Calculated properties

## TaNO (C2/m)
M06-HF results
theoretical direct gap E$_g$,dir: 8.976 eV
observed: smallest direct gap 2.59 eV (powder, optical)

## Na$_2$H$_4$InO$_4$Cl (P4/nmm)
DD-r²SCANH results
theoretical direct gap E$_g$,dir: 7.374 eV